DFT results

| crystal | symmetry | system | method | remark | theoretical bandgap energy [eV] | lab value |
|---|---|---|---|---|---|---|
| InAl5N6 | C2/m, #12 | - | BLYP | - | 3.31 | - |
| CaMgGe2Si2 | R3m, #160 | (11-20) face, film 7.7 angstroms in thickness | DFT (r2SCAN) | - | 0.00 | - |
| MoRh | P-6m2 | (11-20) surface, 4.1 Å film | DFT (PBEsol) | - | 0.00 | bulk MoRh (phase not stated): band gap 0 eV (a metal, no gap) |
| YLuAl2O6 | R3 | - | hybrid DFT (HSE06) | - | 5.97 | - |
| NbIrGe | Pnma, #62 | (001) face, film 14.9 angstroms in thickness | DFT (PBE) | - | 0.00 | - |
| monoclinic GaTe | C2/m, #12 | two-dimensional crystal, 1-layer slab | HSE06@PBE | - | 2.11 | GaTe (C2/m): band gap 1.67 eV (nanostructure, 4 layers, room-temperature photoluminescence peak) |
| Cs2O6BrCl | Cm | - | HSE06@PBE | - | 5.61 | - |
| Ruddlesden-Popper Ba2PbO4 | I4/mmm, #139 | (001) face, film 6.7 angstroms in thickness | HSE06@PBE | - | 2.38 | Ba2PbO4 (I4/mmm): optical gap 1.45 eV (from a Tauc plot, at an unstated temperature, by diffuse reflectance, on a powder) |
| cubic SrSnO3 | Pm-3m, #221 | - | hybrid DFT (HSE06) | - | 3.02 | SrSnO3 (perovskite, Pnma): optical gap 4.06 eV |
| InSe | R3m | - | r²SCAN+D4 | - | 0.73 | band gap 1.29 eV (γ) |
| LaCoSi | P4/nmm | (100) surface, 4.0 Å film | DFT (LDA) | doubtful: the gap is so narrow that the bands may be crossed or inverted | 0.03 | - |
| HfSTe | P3m1, #156 | two-dimensional crystal, layer count 2 | vdW-DF-C09 | - | 0.00 | - |
| La2Ni2I | P-6m2, #187 | (11-20) face, film 8.1 angstroms in thickness | DFT (LDA) | - | 0.00 | - |
| Li2AuNiO4 | I-4m2, #119 | - | DFT (r2SCAN) | - | 0.00 | - |
| PdAuSn8 | C222, #21 | - | vdW-DF-cx | - | 0.00 | - |
| zinc-blende BP | F-43m | (110) surface, 12.8 Å film | r²SCAN+D3(BJ) | - | 0.66 | bulk BP (zinc blende, F-43m): band gap 2.0 eV |
| w-BN | P63mc, #186 | - | HSE06@PBE | - | 6.62 | BN (phase not stated): band gap 6.4 eV (300 K, indirect) |
| gamma TiAl | - | - | PW91 | - | 0.00 | TiAl (phase not stated): band gap 0 eV (metallic, no gap) |
| HfTiN2 | P4/mmm | (110) surface, 11.1 Å film | DFT (PBEsol) | - | 0.00 | - |
| Sb2SeTe2 | R-3m | sheet, 1 layer | r²SCAN+rVV10 | - | 0.98 | bulk Sb2SeTe2 (alloy, R-3m): band gap 0.38 eV (4.2 K, infrared transmission) |
| Sn2PtS2Se4 | Cm, #8 | - | PBE+D3(BJ) | - | 0.27 | - |
| zinc-blende GaAs | F-43m | - | hybrid DFT (HSE06) | - | 1.29 | band gap 1.43 eV (bulk) |
| bcc Ta | - | (110) face, film 11.7 angstroms in thickness | DFT (PBEsol) | - | 0.00 | bulk Ta (Im-3m): band gap 0 eV (a metal, no gap) |
| SnC | - | two-dimensional crystal | DFT (PBE) | - | 1.16 | - |